Computed values

crystal; system; method; volume [Å³ per atom]; expt.
LuNi2 Laves phase; -; GGA-PBEsol; 14.1; volume = 14.81 Å³/atom (diffraction)
fcc Pt; P = 20 GPa; WC; 14.3; Pt (Fm-3m) at ambient pressure: volume = 15.09 Å³/atom (diffraction)